Calculated properties

Calculations on a sheet of RhTeBr with r2SCAN+D3(BJ) yield a calculated width of the largest electronic gap close to E_F of 1.323 eV and a calculated highest occupied to lowest unoccupied eigenvalue gap of 1.323 eV.
With PBEsol, we obtain for a neutral P vacancy (site 1 of 2) in Cu3P2O8 in R3 (26-atom cell) (remark: not the ground state) a calculated width of the largest electronic gap close to E_F of 2.048 eV and a calculated highest occupied to lowest unoccupied eigenvalue gap of 0.000 eV.
With r2SCAN+D3(BJ)-ATM, we obtain for monoclinic Zn3CdS2Se2 in Pm, No. 6 a calculated width of the largest electronic gap close to E_F of 1.935 eV and a calculated highest occupied to lowest unoccupied eigenvalue gap of 1.935 eV.
Calculations on O_N (site 1 of 6) in monoclinic Al3In5N8 in Pm, No. 6 (site fraction 1/16) with r2SCAN+D3(BJ) yield a calculated width of the largest electronic gap close to E_F of 1.151 eV and a calculated highest occupied to lowest unoccupied eigenvalue gap of 0.000 eV.
Calculations on Mg2LaZnP3 in P63/mmc with LDA yield a calculated width of the largest electronic gap close to E_F of 0.541 eV and a calculated highest occupied to lowest unoccupied eigenvalue gap of 0.541 eV.
With HSE06, we obtain for Cu_Si in β-strontium orthosilicate in P21/c, No. 14 (site fraction 1/4) a calculated width of the largest electronic gap close to E_F of 3.421 eV, a calculated highest occupied to lowest unoccupied eigenvalue gap of 2.108 eV, a total magnetic moment per cell of 3 μ_B and a largest local magnetic moment (spin contribution) of 1.074 μ_B.
With TM, we obtain for tetragonal In2S2Se in I41md, No. 109 a calculated width of the largest electronic gap close to E_F of 1.922 eV and a calculated highest occupied to lowest unoccupied eigenvalue gap of 1.922 eV.
Measurements on InGaZnO4 (R-3m) find a band gap of 3.27 eV (powder, optical gap). Calculations on rhombohedral IGZO in R3m, No. 160 with HSE06 yield a calculated width of the largest electronic gap close to E_F of 3.020 eV and a calculated highest occupied to lowest unoccupied eigenvalue gap of 3.020 eV.
Calculations on BaAgSb in P-6m2 with HSE06 yield a calculated width of the largest electronic gap close to E_F of 0.565 eV and a calculated highest occupied to lowest unoccupied eigenvalue gap of 0.565 eV.
Calculations on Ga_Ge (next to 2 Se and 1 Te) in monoclinic Ge4SSe2Te in Pm, No. 6 (6.25% Ga substitution) with LDA yield a calculated width of the largest electronic gap close to E_F of 0.280 eV and a calculated highest occupied to lowest unoccupied eigenvalue gap of 0.000 eV.
With HISS, we obtain for tetragonal CuBa4NaC2O10 in I-42m, No. 121 a calculated width of the largest electronic gap close to E_F of 3.561 eV and a calculated highest occupied to lowest unoccupied eigenvalue gap of 3.561 eV.
With HISS+SOC, we obtain for orthorhombic antimony thiophosphate in C2221, No. 20 a calculated width of the largest electronic gap close to E_F of 2.986 eV and a calculated highest occupied to lowest unoccupied eigenvalue gap of 2.986 eV.
With r²SCAN, we obtain for Ti_V in orthorhombic VMgO3 in Cmcm, No. 63 (site fraction 1/6) a calculated width of the largest electronic gap close to E_F of 2.047 eV and a calculated highest occupied to lowest unoccupied eigenvalue gap of 1.775 eV.
Calculations on a neutral Ba vacancy in Ba2CN2Br2 in C2/m (28-atom cell) with HSEsol yield a calculated width of the largest electronic gap close to E_F of 3.918 eV, a calculated highest occupied to lowest unoccupied eigenvalue gap of 0.529 eV, a total magnetic moment per cell of 2 μ_B and a largest local magnetic moment (spin contribution) of 0.407 μ_B.
Experimentally, Cd7Se2Te5 (alloy, F-43m) has a band gap of 1.39 eV (film, 295 K, band-edge). Calculations on neutral H_i in rhombohedral Cd7Se2Te5 in R3m, No. 160 (42 atoms/cell) with r2SCANh yield a calculated width of the largest electronic gap close to E_F of 0.656 eV and a calculated highest occupied to lowest unoccupied eigenvalue gap of 0.000 eV.
With HISS, we obtain for monoclinic TiAg2BaF8 in P2/m, No. 10 a calculated width of the largest electronic gap close to E_F of 4.907 eV and a calculated highest occupied to lowest unoccupied eigenvalue gap of 4.907 eV.
Calculations on Hg_Cd in orthorhombic Cd2Mg2CsAs3 in Pmmm, No. 47 (site fraction 1/8) with r2SCAN+D4 yield a calculated width of the largest electronic gap close to E_F of 1.048 eV and a calculated highest occupied to lowest unoccupied eigenvalue gap of 1.048 eV.
With HSE06, we obtain for Ge_O (site 1 of 4) in monoclinic ZnBa2O3 in C2/c, No. 15 (site fraction 1/12) a calculated width of the largest electronic gap close to E_F of 1.793 eV and a calculated highest occupied to lowest unoccupied eigenvalue gap of 1.793 eV.
With N12-SX, we obtain for Br_Te in tetragonal RbCs3Te2 in P-4m2, No. 115 (site fraction 1/8) (remark: doubtful: the moment doesn't fit the electron count, so bands are partly filled on this k-mesh) a calculated width of the largest electronic gap close to E_F of 1.934 eV, a total magnetic moment per cell of 0.657 μ_B and a largest local magnetic moment (spin contribution) of 0.018 μ_B.
Calculations on Zn3S2Se in Pm with PBEsol yield a calculated width of the largest electronic gap close to E_F of 1.636 eV and a calculated highest occupied to lowest unoccupied eigenvalue gap of 1.636 eV.
Calculations on Zn substituting for Fe (site 1 of 2) in FeCl3 in P1 (1 in 8) with DD-r2SCANH yield a calculated width of the largest electronic gap close to E_F of 2.782 eV, a calculated highest occupied to lowest unoccupied eigenvalue gap of 1.016 eV, a total magnetic moment per cell of 4 μ_B and a largest local magnetic moment (spin contribution) of 4.038 μ_B.
Calculations on monoclinic BiSr4Br5 in C2/m, No. 12 with evGW0@r2SCAN yield a calculated width of the largest electronic gap close to E_F of 2.597 eV and a calculated highest occupied to lowest unoccupied eigenvalue gap of 2.597 eV.
Calculations on SnGe2Si5 in P1 with r²SCAN yield a calculated width of the largest electronic gap close to E_F of 0.266 eV and a calculated highest occupied to lowest unoccupied eigenvalue gap of 0.266 eV.
Calculations on neutral Vac_As in cubic RhZrAs in F-43m, No. 216 (24 atoms/cell) with mBJ yield a calculated width of the largest electronic gap close to E_F of 0.369 eV and a calculated highest occupied to lowest unoccupied eigenvalue gap of 0.000 eV.
In experiments on undoped In3PAs2 (alloy, F-43m), the band gap is 0.7 eV (0 K, transmission edge and photoluminescence). With HSE06, we obtain for Te_P (site 1 of 2) in monoclinic In3PAs2 in Pm, No. 6 (site fraction 1/4) a calculated width of the largest electronic gap close to E_F of 0.412 eV and a calculated highest occupied to lowest unoccupied eigenvalue gap of 0.000 eV.
Calculations on Hg_Al in rhombohedral AlCdAsSe in R3m, No. 160 (site fraction 1/7) with LAK yield a calculated width of the largest electronic gap close to E_F of 1.681 eV and a calculated highest occupied to lowest unoccupied eigenvalue gap of 0.000 eV.
With r2SCAN+D4, we obtain for Zn_Cd (site 1 of 2) in orthorhombic Cd3MgTe4 in Amm2, No. 38 (site fraction 1/12) a calculated width of the largest electronic gap close to E_F of 1.574 eV and a calculated highest occupied to lowest unoccupied eigenvalue gap of 1.574 eV.
Experiment gives undoped AlSb (F-43m) a band gap of 1.6 eV (300 K). With GW (G0W0 from r2SCAN), we obtain for vanadium incorporated on the Al sublattice in zinc-blende aluminum antimonide (site fraction 1/16) a calculated width of the largest electronic gap close to E_F of 1.117 eV and a calculated highest occupied to lowest unoccupied eigenvalue gap of 1.117 eV.
With HSE06, we obtain for triclinic Sn5InO3F3Br3 in P1, No. 1 (pair in the middle configuration) a calculated width of the largest electronic gap close to E_F of 2.313 eV and a calculated highest occupied to lowest unoccupied eigenvalue gap of 2.313 eV.
Calculations on monoclinic SnBePAs in Cc, No. 9 with HSE06 yield a calculated width of the largest electronic gap close to E_F of 1.395 eV and a calculated highest occupied to lowest unoccupied eigenvalue gap of 1.395 eV.
Calculations on tetragonal Ta2NaRbO6 in P4/mmm, No. 123 with r²SCAN yield a calculated width of the largest electronic gap close to E_F of 2.609 eV and a calculated highest occupied to lowest unoccupied eigenvalue gap of 2.609 eV.
Calculations on Na2MgC2O6 in R-3 with mBJ yield a calculated width of the largest electronic gap close to E_F of 7.131 eV and a calculated highest occupied to lowest unoccupied eigenvalue gap of 7.131 eV.